According to HSE, Eu4Sb2O in I4/mmm, no. 139 has a calculated band-gap energy of 0.00 eV.
At the DFT-LDA level, Hf4NiGa in P4/mcc, no. 124 shows a calculated band-gap energy of 0.00 eV.
According to HLE16, ordered Sn0.5Ge0.5S0.5Se0.5 in Pm, no. 6 ([100]–[001] shear strain: +1.5%) has a harmonic average of the effective mass of holes over crystal directions of 0.834 m₀.
At the r²SCAN level, KAu2AsO4 in I222 shows an electron effective mass of 0.49 m₀.
At the rVV10 level, C2H6N10S2 in P-1, no. 2 shows a lowest zone-center optical phonon frequency (negative if imaginary) of 92.98 1/cm.
According to GGA-PBEsol, MnFe6Ge6 in P6/mmm, no. 191 (+2% [11-20] uniaxial strain) has a mean atomic volume of 12.9 Å³/atom.
According to TASK, BaAl2HfO6 in R-3 has a threshold energy for strong absorption (10 per micrometer) of 7.209 eV, a reflectance at 589 nm of 6.305 %, a refractive index at 589 nm of 1.671, an optical extinction coefficient at a wavelength of 589 nm of 0.000, a refractive index at 193 nm of 1.923 and an optical extinction coefficient at a wavelength of 193 nm of 0.000.
At the r²SCAN level, Rh4PtSi2 in R-3m, no. 166 shows a mass density of 10.96 g/cc, an average nearest-neighbour interatomic distance of 2.444 Å, a lattice parameter a of 4.017 Å, a unit cell dimension c of 21.56 Å and an average distance from the Pt site to its 8 nearest neighbors of 2.680 Å.
According to r²SCAN, Sr4TaSbN2O6 in Amm2, no. 38 has a median photon energy hν for optical transitions of 8.406 eV.
At the GGA-PBEsol level, Ta2MnRu in P4/mmm, no. 123 shows a net spin moment of 0.02 μB/atom.
At the HSE level, TiIr2Ga in I4/mmm, no. 139 shows a mean density of states in a window of roughly ±0.2 eV centred on EF of 0.193 states/eV per atom and a mean Fermi speed of 9.178 10⁵ m/s.
At the r²SCAN level, K2PdH6 in Fm-3m, no. 225 shows a formation enthalpy of -0.29 eV/atom.
At the r²SCAN level, chalcopyrite ZnGeP2 in I-42d (+3% uniaxial strain along [110]) shows a mean atomic volume of 20.2 Å³/atom. Experiment gives unstrained ZnGeP2 (I-42d) a volume of 20.05 Å³/atom (diffraction).
According to optB88-vdW, anatase HfO2 in I41/amd has an electron effective mass of 0.60 m₀.
At the GGA-PBEsol level, Sr3TiSnO7 in I4mm, no. 107 (remark: without LO-TO splitting) shows an ω_max(Γ) of 775 1/cm.
According to HSE, cubic perovskite KNbO3 (12 GPa) has a mean atomic volume of 12.0 Å³/atom. As measured, KNbO3 (P4mm) at ambient pressure has a volume of 12.98 Å³/atom (diffraction).
According to GGA-PBEsol, Ni3O in P6322, no. 182 has a formation enthalpy of -0.05 eV/atom.
At the r²SCAN level, WCrO6 in P4/nmm (at 5 GPa) shows a mean atomic volume of 13.0 Å³/atom.
According to rev-vdW-DF2, Sc3Cu4 in I4/mmm, no. 139 ((001)-plane biaxial strain: +1.6%) has a net spin moment of 0.12 μB/atom.
According to PET-OMat-S (machine-learned potential), HfZr2Ni4Ge2Si2 in Immm, no. 71 (remark: without LO-TO splitting) has an ω_max(Γ) of 393 1/cm.
At the GGA-PBEsol level, Sc6ZnAl5 in Cmmm, no. 65 shows a mean atomic volume of 18.7 Å³/atom.
According to r²SCAN, ordered In0.4Ga0.6P in Imm2, no. 44 ((100)-plane biaxial strain: +1.6%) has an electron effective mass of 0.10 m₀.
At the TPSS level, YScN2 in R-3m shows a mean atomic volume of 13.1 Å³/atom.
At the HSE level, SrAg3Ga2 in P6/mmm, no. 191 shows a mean atomic volume of 21.4 Å³/atom.